Simulation summary

AlSc in Cmcm / r2SCAN meta-GGA / net magnetic moment μ: 0.2 μB per atom
OsScSr2O6 in C2/m / HSE06 hybrid DFT / largest atomic magnetic moment: 1.40 μB / net magnetization: 0.00 T / energy of the lowest non-ferromagnetic order relative to the ferromagnetic state: -54 meV per magnetic atom; vs observed: OsScSr2O6 (P21/c): ordered moment 1.6 μB (powder, for Os, neutron diffraction)
FeRbF3 in R-3m / r²SCAN+rVV10 / largest atomic magnetic moment: 3.48 μB / net magnetization: 0.32 T; vs observed: FeRbF3 (Pm-3m): ordered moment 4.6 μB (for Fe); FeRbF3 (phase not stated): saturation moment per atom 0.103 μB (1.46 K, weak spontaneous moment)
In3AuSr in I4mm / r2SCAN meta-GGA / net magnetic moment μ: 0.0 μB per atom